{"compound": "monoclinic CoN3Sr4", "space_group": "C2/m, no. 12", "method": "PET-OMat, harmonic, on a structure that the potential relaxed and DFT didn't", "minimum optical mode frequency at Γ from a machine-learning force field (MLFF, imaginary modes negative) [cm⁻¹]": 63, "highest Γ-point phonon frequency without LO-TO splitting (machine-learning potential) [cm⁻¹]": 697, "minimum phonon frequency over cell-doubling q-points with a machine-learned interatomic potential (negative values denote imaginary frequencies) [cm⁻¹]": 34, "frequency of the most unstable phonon mode with a machine-learned interatomic potential (negative, or 0 if all modes are stable) [cm⁻¹]": 0, "upper limit of the phonon spectrum predicted by an ML potential [cm⁻¹]": 698, "average vibrational frequency calculated with a machine-learned force field [cm⁻¹]": 209}
{"compound": "orthorhombic Ga", "space_group": "Immm, no. 71", "method": "PET-MAD, harmonic, on a structure that the potential relaxed and DFT didn't", "minimum optical mode frequency at Γ from a machine-learning force field (MLFF, imaginary modes negative) [cm⁻¹]": 85, "highest Γ-point phonon frequency without LO-TO splitting (machine-learning potential) [cm⁻¹]": 243, "minimum phonon frequency over cell-doubling q-points with a machine-learned interatomic potential (negative values denote imaginary frequencies) [cm⁻¹]": 41, "frequency of the most unstable phonon mode with a machine-learned interatomic potential (negative, or 0 if all modes are stable) [cm⁻¹]": 0, "upper limit of the phonon spectrum predicted by an ML potential [cm⁻¹]": 243, "average vibrational frequency calculated with a machine-learned force field [cm⁻¹]": 136, "observed": "Ga (Cmce): highest zone-centre phonon 246 cm⁻¹ (Raman scattering)"}
{"compound": "TiSbCO5", "space_group": "C2/m", "method": "PET-MAD, harmonic, on a structure that the potential relaxed and DFT didn't", "minimum optical mode frequency at Γ from a machine-learning force field (MLFF, imaginary modes negative) [cm⁻¹]": 58, "highest Γ-point phonon frequency without LO-TO splitting (machine-learning potential) [cm⁻¹]": 1600, "minimum phonon frequency over cell-doubling q-points with a machine-learned interatomic potential (negative values denote imaginary frequencies) [cm⁻¹]": 17, "upper limit of the phonon spectrum predicted by an ML potential [cm⁻¹]": 1673}
{"compound": "monoclinic Au2Co2Se5", "space_group": "Pm, no. 6", "method": "a learned potential, harmonic, on a structure that the potential relaxed and DFT didn't", "minimum optical mode frequency at Γ from a machine-learning force field (MLFF, imaginary modes negative) [cm⁻¹]": -5, "highest Γ-point phonon frequency without LO-TO splitting (machine-learning potential) [cm⁻¹]": 286, "minimum phonon frequency over cell-doubling q-points with a machine-learned interatomic potential (negative values denote imaginary frequencies) [cm⁻¹]": -14, "frequency of the most unstable phonon mode with a machine-learned interatomic potential (negative, or 0 if all modes are stable) [cm⁻¹]": -14, "upper limit of the phonon spectrum predicted by an ML potential [cm⁻¹]": 290}
{"compound": "trigonal CuPdTe3", "space_group": "P-3m1, no. 164", "method": "PET-MAD, harmonic, on a structure that the potential relaxed and DFT didn't", "minimum optical mode frequency at Γ from a machine-learning force field (MLFF, imaginary modes negative) [cm⁻¹]": 28, "highest Γ-point phonon frequency without LO-TO splitting (machine-learning potential) [cm⁻¹]": 198, "minimum phonon frequency over cell-doubling q-points with a machine-learned interatomic potential (negative values denote imaginary frequencies) [cm⁻¹]": 14, "frequency of the most unstable phonon mode with a machine-learned interatomic potential (negative, or 0 if all modes are stable) [cm⁻¹]": 0, "upper limit of the phonon spectrum predicted by an ML potential [cm⁻¹]": 207, "average vibrational frequency calculated with a machine-learned force field [cm⁻¹]": 121}
{"compound": "CoGeNS2", "space_group": "Pmn21", "method": "PET-MAD, harmonic, on a structure that the potential relaxed and DFT didn't", "minimum optical mode frequency at Γ from a machine-learning force field (MLFF, imaginary modes negative) [cm⁻¹]": 78, "highest Γ-point phonon frequency without LO-TO splitting (machine-learning potential) [cm⁻¹]": 732, "minimum phonon frequency over cell-doubling q-points with a machine-learned interatomic potential (negative values denote imaginary frequencies) [cm⁻¹]": 43, "frequency of the most unstable phonon mode with a machine-learned interatomic potential (negative, or 0 if all modes are stable) [cm⁻¹]": 0, "upper limit of the phonon spectrum predicted by an ML potential [cm⁻¹]": 770, "average vibrational frequency calculated with a machine-learned force field [cm⁻¹]": 329}
{"compound": "cubic Au4S", "space_group": "P-43m, no. 215", "method": "PET-MAD, harmonic, on a structure that the potential relaxed and DFT didn't", "minimum optical mode frequency at Γ from a machine-learning force field (MLFF, imaginary modes negative) [cm⁻¹]": -13, "highest Γ-point phonon frequency without LO-TO splitting (machine-learning potential) [cm⁻¹]": 325, "minimum phonon frequency over cell-doubling q-points with a machine-learned interatomic potential (negative values denote imaginary frequencies) [cm⁻¹]": -8, "frequency of the most unstable phonon mode with a machine-learned interatomic potential (negative, or 0 if all modes are stable) [cm⁻¹]": -13, "upper limit of the phonon spectrum predicted by an ML potential [cm⁻¹]": 336}
{"compound": "monoclinic HfIn2O5", "space_group": "P21/c, no. 14", "method": "PET-MAD, harmonic, on a structure that the potential relaxed and DFT didn't", "minimum optical mode frequency at Γ from a machine-learning force field (MLFF, imaginary modes negative) [cm⁻¹]": 46, "highest Γ-point phonon frequency without LO-TO splitting (machine-learning potential) [cm⁻¹]": 751, "minimum phonon frequency over cell-doubling q-points with a machine-learned interatomic potential (negative values denote imaginary frequencies) [cm⁻¹]": 23, "frequency of the most unstable phonon mode with a machine-learned interatomic potential (negative, or 0 if all modes are stable) [cm⁻¹]": 0, "upper limit of the phonon spectrum predicted by an ML potential [cm⁻¹]": 751, "average vibrational frequency calculated with a machine-learned force field [cm⁻¹]": 335}